{"compound": "EuIO6Zn", "space_group": "P312", "method": "r²SCAN", "atomic volume [Å^3/atom]": 12.9}
{"compound": "CsInSn2Te6", "space_group": "P-31m", "method": "HSEsol", "atomic volume [Å^3/atom]": 41.6}
{"compound": "AuCu2Zn", "space_group": "P4/nmm", "method": "r²SCAN", "atomic volume [Å^3/atom]": 13.5}
{"compound": "ITl", "space_group": "F-43m", "method": "r²SCAN+rVV10", "atomic volume [Å^3/atom]": 59.1, "measured": "ITl (Pm-3m): volume 36.99 Å³/atom (diffraction)"}
{"compound": "VWCl5", "space_group": "C2/m", "method": "r²SCAN+U+rVV10", "atomic volume [Å^3/atom]": 22.9}
{"compound": "Cr5InS8", "space_group": "C2/m", "method": "r²SCAN", "atomic volume [Å^3/atom]": 18.4}
{"compound": "AlO8ReW", "space_group": "P3m1", "method": "r²SCAN+rVV10", "atomic volume [Å^3/atom]": 14.2}
{"compound": "F7Mo2Tl", "space_group": "I4/mmm", "method": "r²SCAN", "atomic volume [Å^3/atom]": 13.9}
{"compound": "KMo2Br7", "space_group": "Cmcm", "method": "r²SCAN+rVV10", "atomic volume [Å^3/atom]": 29.0}
{"compound": "Li13Sb3Te2", "space_group": "I4/mmm", "method": "PBEsol", "atomic volume [Å^3/atom]": 18.9}
{"compound": "B4H16Pa", "space_group": "I-42m", "method": "r²SCAN+rVV10", "atomic volume [Å^3/atom]": 7.0}
{"compound": "Na2Ca3Sb4", "space_group": "P21/c", "method": "PBEsol", "atomic volume [Å^3/atom]": 28.5}
{"compound": "PbBiO(AsO4)", "space_group": "C2/m", "method": "r²SCAN", "atomic volume [Å^3/atom]": 15.1}
{"compound": "Ba2Cd9Zn8", "space_group": "R-3m", "method": "r²SCAN", "atomic volume [Å^3/atom]": 21.4}
{"compound": "CoLi2OS", "space_group": "Pmma", "method": "r²SCAN", "atomic volume [Å^3/atom]": 11.4}
{"compound": "LiMgP", "space_group": "P-43m", "method": "r²SCANh", "atomic volume [Å^3/atom]": 18.2}